When NbW₂Mo₉ (space group Immm, #71) (ε_biax = -0.75% in the (010) plane) is calculated with PBEsol, the volume per atom is 15.4 A^3/atom.
When CdZn₄O₅ (space group R3m, #160) (ε_biax = +2% in the (0001) plane) is calculated with HSE06, the computed minimum direct band gap is 1.776 eV, the energy difference ΔE with respect to the unstrained lattice is 6.731 meV per atom and the mean in-plane normal stress in the tension-positive convention is 4.152 GPa.
We ran HSEsol on ReVB₂ (space group Amm2, #38) (remark: without LO-TO splitting) and found that its maximum zone-center phonon frequency (no LO-TO splitting) is 771 cm⁻¹.
When lutetium titanate (space group C2/m, #12) ([001] axis strained uniaxially by -1.5%) is calculated with PBEsol, the volume per atom is 14.0 A^3/atom.
Measurements on BN (F-43m) at ambient pressure find a volume of 5.91 Å³/atom (diffraction). We ran r²SCAN+rVV10 on r-boron nitride (space group R3m, #160) (external pressure of 2 GPa) and found that its volume per atom is 8.4 A^3/atom.
We ran HSE06 on Mg₃ZnO₄ (space group I-42m, #121) and found that its computed minimum direct band gap is 4.487 eV.
When MoSi2-type AlAu₂ is calculated with r2SCAN, the volume per atom is 16.4 A^3/atom.
We ran PBEsol on MoNi (space group Pmma, #51) and found that its computed bandgap energy is 0.00 eV.